Simulation summary

## Li2PtP (R3m)
r²SCAN results
E_form: -0.81 eV atom⁻¹

## Cu2InGaO4 (R-3m)
r²SCAN results
density: 6.36 g cm⁻³
formation energy with respect to competing phases: 65 meV per atom
cohesive energy: 4.41 eV atom⁻¹

## monoclinic holmium chromium oxide Ho2CrO6 (C2/c)
HSE06 results
remark: 4f levels left out
computed min. direct gap: 3.05 eV

## hexagonal AuBa2PF2 (P6_3/mmc)
HSE06 results
computed min. direct gap: 0.45 eV

## tetragonal NbIn intermetallic (P4/nmm)
r²SCAN results
magnetic moment: 0.00 μ_B/atom

## monoclinic Sn3Se2Br2 (C2/m)
r2SCAN, of the electrons alone, at long wavelengths results
linear birefringence: 0.965
refractive index: 3.302

## CsPdH4 (P4/mmm)
r2SCAN+rVV10 results
E_form: -0.17 eV atom⁻¹

## tetragonal nickel beryllium germanide Ni4Be3Ge (P4/mmm)
PBEsol results
density: 7.26 g cm⁻³
density of states at the Fermi energy: 0.55 per eV per atom

## Ti2VAu (P42/mmc)
r2SCAN+rVV10 results
E_form: -0.32 eV atom⁻¹

## LiNi2CrO4 (Cmmm)
r2SCAN+U results
average volume per atom: 9.0 Å³/atom

## tetragonal Na6HCl3 (P4mm)
r2SCAN, for the best-conducting or the mean polarisation results
lowest plasmon excitation energy (polarization-averaged or polarized along the best-conducting direction): 1.37 eV

## tetragonal barium hydride iodide (BaHI) (P4/nmm)
r²SCAN results
average volume per atom: 29.3 Å³/atom
experiment: volume 28.73 Å³/atom (diffraction)